DFT results

r²SCAN+U+rVV10 run on MnThI6 (P-31c) (remark: the magnetic order is undecided) finished: magnetization M = 0.0 μB per atom
r2SCAN run on La2Pt2GeSi5 (P4mm, tetragonal) finished: average volume per atom = 19 Å3/atom
r2SCAN run on AlAsO4 (P3121) finished: bulk modulus B0 = 35 GPa [experiment: bulk modulus = 36 GPa (trigonal)]
r2SCAN run on In3Ta5O17 (indium tantalum oxide) (P-1, triclinic) finished: average volume per atom = 12 Å3/atom
HSE06 run on titanite-type CaSi2O5 finished: calculated minimum direct energy gap = 7.19 eV
r2SCAN run on La2AuTl (P4/mmm) finished: average volume per atom = 29 Å3/atom
r2SCAN run on LaGaO3 (lanthanum gallium oxide) (Pm-3m, cubic) finished: magnetization M = 0.0 μB per atom
r2SCAN run on Ce3Pt2Sn3 (Cmcm) finished: theoretical density = 9.53 g/cm^3, energy above the convex hull of competing phases = 12 meV atom⁻¹, crystal binding energy relative to isolated atoms = 5.16 eV/atom, N(EF) = 0.48 per eV per atom
r2SCAN run on Zr-Ir compound Zr2Ir (Pnma, orthorhombic) finished: theoretical density = 10.10 g/cm^3, crystal binding energy relative to isolated atoms = 6.93 eV/atom, N(EF) = 0.774 per eV per atom
PBEsol run on Ti2TcCoB2 (titanium technetium cobalt boride) (P2_1/m, monoclinic) finished: average volume per atom = 11 Å3/atom
PBEsol+DMFT at 600 K, paramagnetic run on KRu4O8 (I4/m) finished: DMFT mass enhancement 1/Z = 1.8, coefficient of the T-linear electronic heat capacity per formula unit in DMFT = 40.5 mJ/(mol K²), largest equal-time local moment ⟨m_z²⟩^(1/2) from dynamical mean-field theory (DMFT) = 1.65 μB, largest long-lived local moment of the paramagnet along a single axis from dynamical mean-field theory = 0.7 μB, energy gap from paramagnetic DMFT = 0.0 eV
r²SCAN+rVV10 run on FeS (iron sulfide) (I-4m2, tetragonal) finished: magnetization M = 0.0 μB per atom
r²SCAN+U run on Zn4FeScO7 (zinc iron scandium oxide) (R3m, rhombohedral) finished: theoretical density = 5.21 g/cm^3, energy above the convex hull of competing phases = 29 meV atom⁻¹
optB86b-vdW run on SbSeI (Pnma, orthorhombic) finished: theoretical density = 5.39 g/cm^3, energy above the convex hull of competing phases = 35 meV atom⁻¹ [experiment: density = 5.88 g/cm³ (298 K, X-ray)]
r²SCAN+D4 run on RhSbSe (P2_13, cubic) finished: formation energy = -0.7 eV/atom
r²SCAN, Reuss's bound at 300 K run on ferroelectric orthorhombic HfO2 finished: r2SCAN Reuss-averaged bulk modulus at room temperature = 212 GPa [experiment: HfO2 (PbCl2 type, Pnma): bulk modulus = 340 GPa]
r²SCAN+rVV10 run on Ba2ThS6 (barium thorium sulfide) (P4_2/nmc, tetragonal) finished: average volume per atom = 27 Å3/atom [experiment: volume = 26.68 Å³/atom (100 K, diffraction)]
r²SCAN+U, with Gd³⁺ and U = 5 eV run on GdZr4C4N (P4/nmm, tetragonal), U: 5, valence: 3 finished: top of the occupied 4f states (r2SCAN+U) = -6.1 eV, energy position of the first unoccupied 4f state from r²SCAN+U = 5.4 eV
r2SCAN run on Cr4NiB4H (Immm, orthorhombic) finished: magnetization M = 0.0 μB per atom
r²SCAN+U run on Fe3V2WO12 (Cc) finished: theoretical density = 5.64 g/cm^3, energy above the convex hull of competing phases = 44 meV atom⁻¹
r2SCAN run on Ni2O(PO4) (I4_1/amd, tetragonal) finished: maximum magnetic moment on an individual atom = 1.40 μB, magnetic polarization J = 0.00 T, magnitude of the spin polarization at the Fermi level = 0.0 %, FM stabilisation energy against the most favourable competing order = -6 meV per magnetic atom
r²SCAN+U+rVV10 run on VF2 (Pbca) finished: theoretical density = 3.89 g/cm^3, energy above the convex hull of competing phases = 42 meV atom⁻¹ [experiment: VF2 (tetragonal, P42/mnm): density = 3960 kg/m³, or 3.96 g/cm³]
r2SCAN run on Be4GaNTe4 (I-4, tetragonal) finished: bulk modulus B0 = 66 GPa
r²SCAN+U run on Na2NiFeO4 (sodium nickel iron oxide) (P-1, triclinic) finished: maximum magnetic moment on an individual atom = 3.97 μB, magnetic polarization J = 0.00 T, FM stabilisation energy against the most favourable competing order = -21 meV per magnetic atom